We ran DFT (PBEsol) on B1 LaSe and found that its cell length a is 6.018 angstrom, its density ρ is 6.639 g/cc, its ⟨dNN⟩ is 3.009 angstrom and its mean separation ⟨d⟩ between selenium and its 6 closest neighbors is 3.009 angstrom. As measured, it has a = 6.066 Å (NaCl type).

When gamma-CuI (F-43m) is calculated with GFN1-xTB (tight binding), the harmonic mean of the directional hole effective masses is 0.826 m0. When it is measured, the hole mass is 1.4 m_e (from emission band temperature shift, exciton-electron collision emission).

When hcp Mg (P63/mmc) ((0001)-plane biaxial strain: -3%) is calculated with PET-OMAD-S (machine-learned potential), the volume per atom is 21 Å³ per atom. As measured, unstrained Mg (P63/mmc) has a volume of 23.79 Å³/atom (diffraction).

When Sc2LuMg3 (P-3m1) is calculated with DFT (LDA), the volume per atom is 22 Å³ per atom.

We ran DFT (PBE) on Zn2MgO3 (I4/mmm) and found that its computed minimum direct band gap is 2.731 eV. When Zn2MgO3 (alloy, P63mc) is measured, the band gap is 3.99 eV (film, optical transmission).

When Ag2Na (Fd-3m) ((001)-plane biaxial strain: +1.5%, cell clamped out of plane) is calculated with DFT (PBEsol), the c-axis resistivity scaling figure of merit (ρ0λ) is 14.00 10⁻¹⁶ Ω m², the strain energy is 3.501 meV per atom and the avg. in-plane stress (+ = tension) is 1.773 GPa.

When D022 TiAl3 (I4/mmm) (+1.5% biaxial strain in the (001) plane) is calculated with DFT (PBE) (remark: without LO-TO splitting), the highest Γ-point phonon frequency is 322 1/cm.

When InAlCdSe4 (I-4) is calculated with DFT (PBEsol), the effective mass of electrons is 0.14 m0.

When NiCoSi4 (R-3m) is calculated with DFT (r2SCAN), the ΔEf is -0.4 eV/atom.

When InPS4 (I-4) is calculated with PET-OMat-S+D3(BJ) (machine-learned potential), the elastic stiffness constant C44 is 21.78 GPa, the ν (Hill average) is 0.277, the polycrystalline longitudinal sound velocity is 3.474 km s⁻¹, the polycrystalline shear wave velocity is 1.930 km s⁻¹ and the Debye temperature derived from elastic moduli is 223.1 K. As measured, it has a C44 of 22.8 GPa (Brillouin scattering).

We ran DFT (LDA) on B1 ZrN and found that its D(E) averaged from about 0.2 eV below to about 0.2 eV above EF is 0.322 states/eV per atom, its average band velocity magnitude at EF is 10.45 10⁵ m/s, its Hill-averaged shear modulus GH is 166.9 GPa, its E_VRH is 418.9 GPa, its elastic stiffness constant C11 is 622.4 GPa and its elastic stiffness constant C12 is 115.3 GPa. When it is measured, the shear modulus is 160 GPa, the Young's modulus is 510 GPa (fcc), the C11 is 471 GPa (295 K, neutron scattering) and the C12 is 88 GPa (295 K, neutron scattering).

When rock-salt MgS is calculated with DFT (PBEsol), the K0 is 79 GPa. Measurements on it find a bulk modulus of 78.9 GPa (powder, high-pressure equation of state).

We ran DFT (PBE) on NaCl-type ScP (at 16 gigapascals) and found that its volume per atom is 17 Å³ per atom. Measurements on ScP (Fm-3m) at ambient pressure find a volume of 18.74 Å³/atom (diffraction).

When CaC2 (I4/mmm) is calculated with DFT (PBEsol), the cell length a is 3.818 angstrom, the lattice parameter c is 6.335 angstrom, the density ρ is 2.305 g/cc, the ⟨dNN⟩ is 1.687 angstrom, the minimum first-shell distance around Ca is 2.536 angstrom and the distance from calcium to the furthest atom in its first coordination sphere is 2.772 angstrom. As measured, it has a = 3.89, c = 6.38 Å (I, tetragonal) and a density of 2.22 g/cm³ (tetragonal, 298 K).

When GaBr3 (R-3c) is calculated with DFT (LDA), the volume per atom is 24 Å³ per atom. As measured, GaBr3 (P21/c) has a volume of 32.76 Å³/atom (diffraction).

We ran DFT (PBEsol) on Sn2GeSi (P-4m2) (+3% axial strain in the [001] direction) and found that its Hill-averaged shear modulus GH is 31.78 GPa, its E_VRH is 79.55 GPa, its elastic stiffness constant C11 is 101.8 GPa, its elastic stiffness constant C12 is 23.88 GPa, its elastic stiffness constant C13 is 35.14 GPa and its elastic stiffness constant C33 is 88.23 GPa.

We ran CHGNet 0.3.0 (machine-learned potential) on anti-rutile Ti2N (+1.6% axial strain in the [110] direction) and found that its volume per atom is 12 Å³ per atom. Experimentally, unstrained Ti2N (P42/mnm) has a volume of 12.37 Å³/atom (diffraction).

We ran DFT (PBE) on Ge3C (P-4m2) and found that its D(E) averaged from about 0.2 eV below to about 0.2 eV above EF is 0.085 states/eV per atom.

When CdSeO3 (R-3c) is calculated with DFT (PBEsol) (remark: without LO-TO splitting), the highest Γ-point phonon frequency is 586 1/cm.

We ran PBE0@PBE on rutile SnO2 (P42/mnm) (at 1.5 GPa) and found that its computed bandgap is 3.5 eV. As measured, SnO2 (P42/mnm) has a band gap of 3.5 eV (n-type electrode).

When CuAl5 (P2/m) (on the lattice of AgAl5) is calculated with DFT (PBEsol), the electron-phonon coupling constant λ is 0.622 and the electronic MFP λe (T = 300 K) is 9.593 nm.

We ran revPBE+D3(BJ) on hexagonal MgB2 and found that its D(E) averaged from about 0.2 eV below to about 0.2 eV above EF is 0.225 states/eV per atom and its average band velocity magnitude at EF is 8.633 10⁵ m/s.

We ran DFT (PBE) on Al2RuCo (P4/mmm) (superlattice, 1/1 stacking) and found that its K0 is 189 GPa.

When face-centered cubic Au (at 1.5 gigapascals) is calculated with PET-OMAD-S (machine-learned potential), the polycrystalline longitudinal sound velocity is 3.153 km s⁻¹, the polycrystalline shear wave velocity is 0.993 km s⁻¹ and the Debye temperature derived from elastic moduli is 131.5 K. In experiments on Au (Fm-3m) at ambient pressure, the longitudinal speed of sound is 3240 m/s (293 K, hard drawn), the transverse speed of sound is 1200 m/s (293 K, hard-drawn) and the Debye temperature is 165 K (compiled low-temperature limit).